First-principles data

BaPbTi2O6 (P4/mmm)
functional: PBE+U
computed energy band gap: 2.27 eV

cadmium diphosphide (CdP₂) (Pna2₁)
functional: GGA-PBEsol
mean atomic volume: 22.9 Å³/atom
observed: volume = 23.07 Å³/atom (diffraction)

NiAs-type CuSn (P6₃/mmc)
functional: GGA-PBE
mean atomic volume: 19.4 Å³/atom
observed: volume = 19.33 Å³/atom (diffraction)

Sr₃PSb (Pmm2)
functional: GGA-PBEsol
remark: doubtful: the gap is so narrow that the bands may be inverted
reciprocal of the direction-averaged inverse hole effective mass: 0.456 m_0

Sn₂SeTe (P4/mmm), +2.25% biaxial (100) strain at constant perpendicular cell length
functional: r2SCAN+rVV10
energy difference ΔE with respect to the unstrained lattice: 10.48 meV atom⁻¹
mean in-plane stress (negative in compression): 2.404 GPa

HfGeNb2O8 (Pmm2)
functional: r2SCAN+rVV10
computed energy band gap: 0.00 eV

CaFeO2 (P4/mmm)
functional: GGA-PBEsol
magnetization M: 0.77 μB/atom

LiIn₂Sn (Fm3̄m)
functional: rev-vdW-DF2
formation energy: -0.09 eV per atom